Simulation summary

Calculations on EuCo<sub>2</sub>Ge<sub>2</sub> (I4/mmm) with DFT (r2SCAN) yield a wavenumber of the lowest-lying optical phonon at the Brillouin zone centre (negative if imaginary) of 121.3 1/cm. Calculations on Sr<sub>2</sub>AgCd (Amm2) with TPSS yield an electronic density of states near the Fermi level (within about 0.2 eV) of 0.701 states/eV per atom and an average band velocity magnitude at E<sub>F</sub> of 4.398 10⁵ m/s. With hybrid DFT (HSE06), we obtain for Li2CdSiSe2STe (Cm) (+2.4% biaxial strain in the (001) plane) a computed band gap of 2.29 eV. Calculations on wolframite InTaO4 (P2/c) (-0.5% biaxial strain in the (001) plane) with HSE12s (remark: without LO-TO splitting) yield a top zone-centre optical mode of 859 1/cm. Experimentally, unstrained InTaO4 (P2/c) has a highest zone-centre phonon of 829 cm⁻¹ (powder, Raman scattering). With hybrid DFT (HSE06), we obtain for BeCd<sub>2</sub>ZnTe<sub>4</sub> (R3m) ((0001) in-plane biaxial strain of +1%) a computed band gap of 1.89 eV. Calculations on TeSO<sub>6</sub> (R-3) with DFT-PBEsol yield a static dielectric constant ε<sub>0</sub> of 21.5. With DFT-PBEsol, we obtain for Al<sub>2</sub>GaN<sub>3</sub> (R3) a static dielectric constant ε<sub>0</sub> of 9.2. With HSEsol+SOC, we obtain for BaCaAs<sub>2</sub> (P-6m2) (-2% [1-100] uniaxial strain) a volume of 30.3 Å^3/atom. Calculations on In<sub>7</sub>Al (P-6m2) with DFT-PBEsol yield an electronic density of states near the Fermi level (within about 0.2 eV) of 0.451 states/eV per atom. With RS-DDH, we obtain for LiHfNO (Pmmn) a computed band gap of 3.37 eV. Calculations on LiAgAl2Se4 (I-42m) (+3.6% shear strain between [110] and [001]) with hybrid DFT (HSE06) yield a computed minimum direct band gap of 2.593 eV. With DFT (r2SCAN), we obtain for Ti<sub>2</sub>SiC (P4/mmm) (-1% [100] uniaxial strain) a wavenumber of the lowest-lying optical phonon at the Brillouin zone centre (negative if imaginary) of -75.66 1/cm. Calculations on B<sub>5</sub>N<sub>4</sub>P (I-4) with PET-MAD-S 1.6+D3(BJ) (machine-learned potential) yield a volume of 7.0 Å^3/atom. Calculations on Ru<sub>3</sub>LiSi<sub>2</sub> (P4/mmm) with SCAN yield a computed band gap of 0.00 eV. Calculations on Ca<sub>3</sub>Hf<sub>2</sub>ZrN<sub>6</sub> (C2/m) with AM05 (remark: doubtful: it includes the strain energy of another functional's geometry) yield an E<sub>mix</sub> (ref. CaHfN<sub>2</sub> and CaZrN<sub>2</sub>, both R-3m) of 0.898 meV atom⁻¹. Calculations on SrPb<sub>3</sub>Se<sub>4</sub> (Cmmm) with RS-DDH yield a computed band gap of 1.10 eV. With DFT (r2SCAN), we obtain for CsRbTeF<sub>6</sub> (P3) ((0001) in-plane biaxial strain of +0.5%) a volume of 18.9 Å^3/atom. With hybrid DFT (HSE06), we obtain for SrPtZn<sub>2</sub>Si (I4mm) an electronic density of states near the Fermi level (within about 0.2 eV) of 0.258 states/eV per atom. With SCAN, we obtain for tetragonal lanthanum orthovanadate (I4<sub>1</sub>/amd) (under 1.5 GPa pressure) a computed minimum direct band gap of 3.492 eV. With HISS, we obtain for tetragonal silver tetraiodocadmate (I-42m) ((100) in-plane biaxial strain of -1.2%) a computed band gap of 3.37 eV. With revPBE0, we obtain for In<sub>7</sub>As<sub>2</sub>Sb<sub>5</sub> (R3m) (+0.75% [11-20] uniaxial strain) a volume of 33.7 Å^3/atom. Calculations on Sc<sub>4</sub>SnN<sub>2</sub>S (P-6m2) with DFT-PBEsol yield a ΔH<sub>f</sub> of -1.73 eV/atom. Calculations on CdHgZn<sub>2</sub>Se<sub>4</sub> (P-42m) with CAM-B3LYP yield a computed band gap of 3.66 eV. Calculations on Sr<sub>4</sub>SSe<sub>3</sub> (Pmmm) with r2SCAN+D3(BJ)-ATM yield a relative permittivity ε<sub>r</sub> (electronic contribution, averaged over directions) of 4.616 and a long-wavelength index of refraction (isotropic average) of 2.148.